First-principles data

We ran r²SCAN on lithium fluoride and found that its modulus of rigidity is 58 GPa and its elastic modulus is 139 GPa. When it is measured, the shear modulus is 48 GPa (cubic, 293 K, polycrystal average from single-crystal data) and the Young's modulus is 116 GPa (cubic, polycrystal, 293 K, isotropic average from single-crystal data).
When RbLaNb2O7 in P4/mmm is calculated with r²SCAN, the modulus of rigidity is 31 GPa and the elastic modulus is 83 GPa.
When CrNiAs in P-62m (no spin) is calculated with r²SCAN, the modulus of rigidity is 82 GPa and the elastic modulus is 217 GPa.
When TaCsSe3 in #36 is calculated with r2SCAN+rVV10, the modulus of rigidity is 13 GPa and the elastic modulus is 32 GPa.
When L10 ZnPd is calculated with r²SCAN, the modulus of rigidity is 61 GPa and the elastic modulus is 162 GPa.
When LiTiCu4 in F-43m is calculated with r²SCAN, the modulus of rigidity is 53 GPa and the elastic modulus is 140 GPa.
We ran r²SCAN on NiMoP in #189 and found that its modulus of rigidity is 100.8 GPa and its elastic modulus is 267 GPa.
When montroydite (mercury oxide) is calculated with r²SCAN, the modulus of rigidity is 14 GPa and the elastic modulus is 37 GPa.
When PtIrSi in #216 is calculated with GGA-PBE, the modulus of rigidity is 90 GPa and the elastic modulus is 240 GPa.
We ran r²SCAN on AlBe4Ni in #216 and found that its modulus of rigidity is 152 GPa and its elastic modulus is 340 GPa.
We ran GGA-PBE on Ba2AlTaO6 in Fm-3m and found that its modulus of rigidity is 93.1 GPa and its elastic modulus is 234 GPa.
We ran r²SCAN on Al3AuIr2Th3 in #189 (without spin polarization) and found that its modulus of rigidity is 53 GPa and its elastic modulus is 140 GPa.
When ordered ZrHg0.2Zn0.8 in #166 is calculated with r²SCAN, the modulus of rigidity is 46 GPa and the elastic modulus is 122 GPa.
We ran r2SCAN+rVV10 on germanium(II) telluride in #166 and found that its modulus of rigidity is 20.6 GPa and its elastic modulus is 49.7 GPa. As measured, GeTe (R3m) has a shear modulus of 23.4 GPa (ultrasonic pulse-echo time of flight) and a Young's modulus of 50.9 GPa (resonant ultrasound spectroscopy at room temperature).
When NiAs-type SnIr is calculated with GGA-PBE, the modulus of rigidity is 54 GPa and the elastic modulus is 146 GPa.
We ran r2SCAN+rVV10 on AgTlPo in Pnma and found that its modulus of rigidity is 10 GPa and its elastic modulus is 27 GPa.